DFT results

compound, symmetry, system, theory, calculated bandgap energy [eV], measured
GeSiO4, P21, "(001) surface, 21.1 Å film", DFT (PBEsol), 2.84, -
HfZr2TiS8, C222, -, DFT (PBE), 0.00, -
NbLuO4, No. 13, -, DFT (PBEsol), 3.34, -
Hf2S2TeSe, Pm, -, rev-vdW-DF2, 0.00, -
PbCsBrCl2, No. 123, -, GW (G₀W₀@PBEsol), 2.40, "PbCsBrCl2 (alloy, Pnma): band gap 2.88 eV"
SnRb2O2, No. 19, -, HSE06+D3(BJ), 3.02, -
GaInPSb (11-20), No. 156, thickness t = 4.2 Å, DFT (PBEsol), 1.36, -
Fe2O3, No. 167, -, r²SCAN+rVV10, 0.00, "Fe2O3 (α, R-3c): band gap 2.2 eV (pure)"
NaSnP, P63mc, "(11-20) surface, 5.9 Å film", DFT (PBEsol), 0.98, "bulk NaSnP (P63mc): band gap 0.95 eV (powder, diffuse reflectance)"
α-Sn (111), -, H-terminated 7.5 Å slab, revPBE+D3(BJ), 0.39, "bulk Sn (α, Fd-3m): band gap 0.0 eV (0 K)"
Sn3PbSe4, -, sheet, DFT (PBE), 0.94, -
LiIr3, Imm2, -, DFT (PBEsol), 0.00, -